Y5Ge4 (space group Cmce) was studied in r2SCAN, where its atomic volume equals 24.4 Å³/atom. Measurements on Y5Ge4 (Pnma) find a volume of 24.04 Å³/atom (298 K, diffraction).

Within r2SCAN, trigonal Ta$_3$WC$_2$ (space group P$\bar{3}$m1) is found to have an atomic volume of 13.4 Å³/atom.